Calculated properties

A (101̄0)-oriented film of scandium aluminum nitride (Sc₂AlN₃) (~8 Å thick ({211} of the parent cubic lattice)) was studied in DFT (PBE), where its theoretical Eg equals 0.76 eV. Within DFT (PBE), the (11-20) surface of Pt2CdSn (P-6m2) (4.1 Å film) is found to have an E_vac − EF of 4.52 eV. Within PET-OMat-S (machine-learned potential), the (110) face of intermetallic TiRhCoAl (P4mm) (d_slab = 8.5 Å) is found to have a surface formation energy of 1.71 J/m². Within DFT (PBE), N substituting for O (2-fold site) in Li2Si2O5 (Ccc2) (1 in 20) is found to have a total spin magnetic moment of the cell of 1 μ_B and a highest spin magnetic moment among all atomic sites of 0.803 μ_B. V_Nb× in titanium tantalum niobium carbide (TiTaNbC₃) (P3m1) (24-atom host supercell, chemical potentials taken from the elemental phases) was studied in PET-OMAD-S (machine-learned potential), where its E_f equals 5.84 eV. Within HSE06@PBE, Ga_Al× in ordered Al₀.₇₅Ga₀.₂₅N (Pm3̄m) (32 atoms/cell) is found to have a theoretical widest DOS gap near the Fermi level EF of 3.089 eV and a theoretical energy separation between the highest filled and lowest empty states of 3.089 eV. In the lab, Al0.75Ga0.25N (alloy, P63mc) shows a band gap of 5.2 eV (film, doped, 295 K, photoluminescence). A neutral Co-on-Nb antisite in TaNbCo4 (F-43m) (24-atom cell, from the pure elements) was studied in MS2 (remark: doubtful: it includes the strain energy of another functional's geometry), where its E_f equals -0.35 eV. Within DFT (PBE), the (010) face of Si₂CGe (Cm) (d_slab = 8.6 Å) (remark: doubtful: it includes the strain energy of another functional's geometry) is found to have a surface formation energy of 0.63 J/m². Within DFT (PBE), P substituting for Se (site 1 of 2) in KNaLi2Se2 (P4mm) (under +1% of biaxial strain in the (001) plane, 25% P) is found to have a total spin magnetic moment of the cell of 1 μ_B and a highest spin magnetic moment among all atomic sites of 0.413 μ_B. The (110) face of cupric selenide (F4̄3m) (d_slab = 7.6 Å) was studied in PBE+D4, where its theoretical Eg equals 0.00 eV. A sheet of Pt3SSe5 (Cm) (2 layers) was studied in rev-vdW-DF2 (remark: doubtful), where its ionization potential equals 5.42 eV. Within DFT-LDA, the (101̄0) face of indium aluminum oxide (InAlO₃) (P6₃/mmc) (d_slab = 5.6 Å) is found to have a theoretical minimum direct energy gap of 1.445 eV. Within DFT (PBE), the (100) face of orthorhombic zinc germanium dinitride (Pna2₁) (d_slab = 13.8 Å) is found to have a mean nearest-neighbor separation of 1.886 Å, a slab thickness between the outermost nuclei of 12.24 Å and a separation of the closest pair of atoms of 1.783 Å. Within HSE06 hybrid DFT, P substituting for O (2-fold site) in PbTiO3 (Cmm2) (under -2.4% of biaxial strain in the (110) plane, 1 in 24) (remark: doubtful) is found to have a theoretical widest DOS gap near the Fermi level EF of 1.248 eV. Ga4AsN3 (P-43m) was studied in r2SCAN meta-GGA (remark: doubtful: it includes the strain energy of another functional's geometry), where its formation energy referenced to the F4̄3m phases of GaAs and GaN equals 303.7 meV/atom. Within DFT (PBEsol), Bi₂P₂Te₂S (P2/m) is found to have a density of states within about 0.4 eV of the Fermi energy of 0.384 states/eV per atom.